According to DFT-HSE06, a (100) slab of VO (space group P4/nmm) (film 7.0 angstroms in thickness) has a density of electronic states g(E) within roughly 0.2 eV on either side of the Fermi level of 0.352 states/eV per atom.

At the DFT-PBEsol level, Sr₂Pd₄Sn₃As (space group P4̄m2) shows a density of electronic states g(E) within roughly 0.4 eV on either side of the Fermi level of 0.512 states/eV per atom.

At the HSE12s level, a (001) slab of Li₂O (space group Pnma) (film 11.7 angstroms in thickness) shows a calculated smallest valence-to-conduction band gap at the same k-point of 4.043 eV.

According to r2SCAN-L, a neutral La vacancy in La2Ir3NiP4 (space group P-4m2) (40-atom cell) has a density of electronic states g(E) within roughly 0.4 eV on either side of the Fermi level of 0.531 states/eV per atom.

According to r2SCAN+D3(BJ), the Ge_Ga defect in AgGaP₂Se₆ (space group P3̄1c) (site fraction 1/4) has a cell length a of 6.379 angstrom, a c-axis lattice parameter of 13.32 angstrom, a mean distance between the dopant and its 6 nearest neighbours of 2.706 angstrom and a volume change per atom of 0.125 %.

At the DFT-r2SCAN level, the neutral Cᵢ defect in Ru₂Co₃NiAl₆ (space group Pmmm) (24 atoms per supercell) shows a density of electronic states g(E) within roughly 0.4 eV on either side of the Fermi level of 0.310 states/eV per atom, a spin polarization P close to the Fermi level of 23.30 %, a cell spin magnetic moment of 3.525 Bohr magnetons and a largest local magnetic moment (spin contribution) of 0.845 Bohr magnetons.

At the vdW-DF3-opt1 level, the neutral Au_Sn defect in SrAu₄Sn (space group F4̄3m) (pure-element reservoirs, 24-atom supercell) (remark: doubtful: it includes the strain energy of another functional's geometry) shows a formation energy E_f of 0.17 eV.

According to DFT-HSE06, the neutral Teᵢ defect in HgZn₅Se₃Te₃ (space group P3m1) (36 atoms per supercell) (remark: doubtful: the result may have an error that comes from the set-up or the analysis) has a maximum change in position of a host atom of 1.886 angstrom.

According to PBEsol+U, the (110) surface of TiGeO4 (space group C2/m) (10.5 Å film) (remark: doubtful: it includes the strain energy of another functional's geometry) has a surface energy σ of 0.79 J/m².

According to DFT-r2SCAN, the S_Sb defect (site 7 of 7) in In₄Al₃Sb₇ (space group Cm) (site fraction 1/21) has a cell length a of 7.806 angstrom, a lattice parameter b of 4.516 angstrom, a c-axis lattice parameter of 25.87 angstrom, a mean distance between the dopant and its 4 nearest neighbours of 2.630 angstrom and a volume change per atom of -0.674 %.

At the r2SCAN-L level, the (110) surface of La3Pd2Au3 (space group Cmcm) (7.7 Å film) shows a density of electronic states g(E) within roughly 0.2 eV on either side of the Fermi level of 0.679 states/eV per atom.

According to DFT-PBEsol, the neutral V_Li defect (site 2 of 3) in Li₅IrO₄ (space group C2/m) (30 atoms per supercell) (remark: doubtful) has a mean outward displacement of first-shell atoms from the defect site of 0.101 angstrom and a maximum change in position of a host atom of 0.115 angstrom.

According to DFT (LDA), a (010) slab of TaMn₂B₄ (space group Immm) (film 7.8 angstroms in thickness) (remark: doubtful: it includes the strain energy of another functional's geometry) has a surface energy σ of 4.23 J/m².

At the WC level, the (11-20) surface of RbScS2 (space group R-3m) (5.7 Å film) shows an electron affinity (EA) of 2.41 eV.

At the r2SCAN+D3(BJ) level, a (112̄0) slab of MgTi₂C (space group R3̄m) (film 4.6 angstroms in thickness) shows an E_vac − E_F of 3.35 eV.

According to DFT-r2SCAN, Ga₂Te₅ (space group I4/m) has a calculated band gap of 1.28 eV. As measured, Ga2Te5 (I4/m) has a smallest direct gap of 1.36 eV (film, optical absorption corrected for scattering).

According to EV93, H substituting for O in CrGaB2O6 (space group R-3) (1 in 24) has a calculated widest band gap in the vicinity of the Fermi level of 0.958 eV and a calculated energy gap between occupied and unoccupied states of 0.248 eV.

According to DFT-PBEsol, LuSc3Ge4 (space group Cm) has a K_0 of 97 GPa.

At the DFT-r2SCAN level, the neutral V_F defect (next to 1 Hg and 2 Li) in Li₂HgHF₆ (space group C2/m) (pure-element reservoirs, 30-atom supercell) shows a formation energy E_f of 1.09 eV.

At the DFT-HSE06 level, a (101̄0) slab of K₅LiSb₂ (space group R3̄m) (film 5.1 angstroms in thickness) shows an electron affinity (EA) of 1.60 eV.

At the DFT-PBEsol level, the neutral V_Si defect (site 3 of 3) in La₂TiIr₃Si₄ (space group P4̄m2) (30 atoms per supercell) shows a density of electronic states g(E) within roughly 0.4 eV on either side of the Fermi level of 0.711 states/eV per atom.

At the DFT-r2SCAN level, Sc2GaBN4 (space group P1) (remark: doubtful: a reported test of magnetic order or of stability may not show what is said of it) shows a volume per atom of 12.0 A^3/atom.

According to DFT-PBEsol, a (100)-cut slab of NbNiAs (with a thickness of about 9 Å) has a density of electronic states g(E) within roughly 0.2 eV on either side of the Fermi level of 0.723 states/eV per atom.

According to PBEsol+D3(BJ), AgAu₅Cu₁₀ (space group Immm) (remark: doubtful: it includes the strain energy of another functional's geometry) has a mixing energy relative to Au₃Cu₅ and Ag₃Cu₅ in the Cmmm structure of -25.76 meV/atom.